Calculated properties

When the (101̄0) α-Co surface (10.8 Å thick) is calculated with DFT-PBEsol, the magnetic moment per atom is 1.66 μB/atom.

We ran DFT-PBEsol on SmCd (Pm3̄m) and found that its magnetic moment per atom is 3.12 μB/atom. As measured, it has a saturation moment per atom of 0.025 μB (polycrystal, 77 K, magnetization).

We ran DFT-PBEsol on a (001)-cut slab of MgFe₂O₃ (about 13 Å thick, with nickel in place of the outermost iron) (remark: doubtful) and found that its magnetic moment per atom is 0.94 μB/atom.

When a (001)-cut slab of Co₂CuAl (film thickness ~8 Å, plane indexed on the ordered lattice, Zn replacing the outermost Al atoms) is calculated with DFT-PBEsol, the magnetic moment per atom is 0.66 μB/atom.

We ran DFT-PBE on the (110) Fe₂CoNi surface (P4/mmm) (8.1 Å thick) and found that its magnetic moment per atom is 1.98 μB/atom.

When Ba₃CdFe₂O₆ (C2/m) is calculated with DFT-PBE, the magnetic moment per atom is 0.57 μB/atom.

We ran RPBE on the (001) NiFe surface (Cccm) (6.2 Å thick) and found that its magnetic moment per atom is 1.78 μB/atom.

When the (100) VOTe surface (Cmmm) (9.6 Å thick) is calculated with DFT-PBE, the magnetic moment per atom is 0.35 μB/atom.

When a two-dimensional crystal of HfVS₄ (P2/m) (4-layer stack) is calculated with PBE+D3(BJ), the magnetic moment per atom is 0.17 μB/atom.

We ran DFT-PBEsol on the (112̄0) TiN surface (P6̄m2) (5.7 Å thick) and found that its magnetic moment per atom is 0.16 μB/atom.

We ran DFT-HSE06 on TiWCN (P3m1) and found that its magnetic moment per atom is 0.25 μB/atom.

We ran rev-vdW-DF2 on a two-dimensional crystal of CoO₈I₂ (R3̄) (1L nanosheet) and found that its magnetic moment per atom is 0.05 μB/atom.

When the (010) CoPt₂Ni₂ surface (Imm2) (7.2 Å thick) is calculated with PW91, the magnetic moment per atom is 0.79 μB/atom.

When Mn₂FeSn (Ama2) is calculated with DFT-PBEsol, the magnetic moment per atom is 1.32 μB/atom. As measured, Mn2FeSn (alloy, P63/mmc) has a saturation moment per atom of 1.045 μB (5 K, neutron powder diffraction).

When a (110)-cut slab of Mn₂PdNi (film thickness ~8 Å, plane indexed on the ordered lattice, V replacing the outermost Mn atoms) is calculated with DFT-PBE, the magnetic moment per atom is 1.56 μB/atom.

We ran DFT-PBE on the (112̄0) delafossite PrCuO₂ surface (3.7 Å thick) and found that its magnetic moment per atom is 0.50 μB/atom.

When the (110) TiTaO₄ surface (I4₁md) (4.7 Å thick) is calculated with DFT-PBEsol, the magnetic moment per atom is 0.17 μB/atom.

When the (110) CoPtAgAl surface (F4̄3m) (8.6 Å thick) is calculated with DFT-r2SCAN (remark: doubtful), the magnetic moment per atom is 0.41 μB/atom.

When the (001) bcc Fe surface (4.2 Å thick) is calculated with DFT-PBEsol, the magnetic moment per atom is 2.78 μB/atom.

We ran DFT-r2SCAN on Mn₃IrN (R3̄m) (remark: not the ground state) and found that its magnetic moment per atom is 2.04 μB/atom.

We ran AM05 on the (001) B20 MnSi surface (4.5 Å thick) and found that its magnetic moment per atom is 1.05 μB/atom.

When the (112̄0) CoCu surface (P6̄m2) (3.7 Å thick) is calculated with DFT-r2SCAN, the magnetic moment per atom is 0.94 μB/atom.

When the (110) CoCuAl surface (F4̄3m) (3.9 Å thick) is calculated with DFT-PBE, the magnetic moment per atom is 0.28 μB/atom.

We ran DFT-PBE on CoPd (R3̄m) and found that its magnetic moment per atom is 1.09 μB/atom. When CoPd (alloy, Fm-3m) is measured, the saturation moment per atom is 1.165 μB (magnetic induction).